Simulation summary

Formula  Space group  System  measured  Theory  Remark  Result
CsCrO₂  Fd3̄m  -  -  PBEsol  -  heat of formation -1.6 eV per atom
C₁₀H₁₀F₆IN₂P  C2/m  (100) in-plane biaxial strain of -0.5%  -  r2SCAN+D4  doubtful  hole effective mass mh* harmonically averaged over directions 1.695 m₀
BaSeP₂O₈  C2/m  -  -  HSE06  -  heat of formation -2.1 eV per atom
Ba₄Co₄SiGe₃  I4mm  (001) in-plane biaxial strain of -1%  -  PBEsol  -  volume 25 Å3/atom
GaAl4PAs4  R3m  -  -  PBEsol  -  heat of formation -0.4 eV per atom
C8H12N4  P-1  -1.2% uniaxial strain along [001]  -  r2SCAN+D3(BJ)  -  effective mass of electrons 3.44 m₀
Pt₅Ga₃  Pbam  under uniaxial strain of -2% in the [001] direction  -  PBEsol  -  electronic DOS in a window of about ±0.4 eV centered on the Fermi energy 0.289 states/eV per atom; strain-induced change in total energy 2.398 meV per atom; σ (uniaxial, tension positive) -2.561 GPa
Hf₆NiGa₂  P6̄2m  under uniaxial strain of -0.5% in the [0001] direction  -  r²SCAN  -  lattice parameter a 7.706 Å; unit cell dimension c 3.328 Å; ρ 12.32 g/cc; average distance from each atom to its closest neighbor 2.737 Å; d_min(Hf–first shell) 2.560 Å; first-shell Hf bond distance (max.) 3.328 Å
MgCdHg2S4  P3m1  -  -  r²SCAN  -  heat of formation -0.7 eV per atom
NiAgPt₅  R3m  -  -  PBEsol  -  heat of formation 0.0 eV per atom
bismuth niobate  Cmc2₁  under uniaxial strain of +1% in the [100] direction  BiNbO4 (P-1): optical gap = 3.36 eV (at an unstated temperature, by diffuse reflectance, on a polycrystal)  r²SCAN  -  theoretical minimum direct energy gap 3.128 eV
NaBe₄Sb₃  R3̄m  -  -  SevenNet-l3i5 (machine-learned potential)  -  single-crystal elastic constant C11 67.28 GPa; single-crystal elastic constant C12 70.98 GPa; single-crystal elastic constant C13 27.80 GPa; single-crystal elastic constant C33 61.67 GPa; single-crystal elastic constant C44 3.19 GPa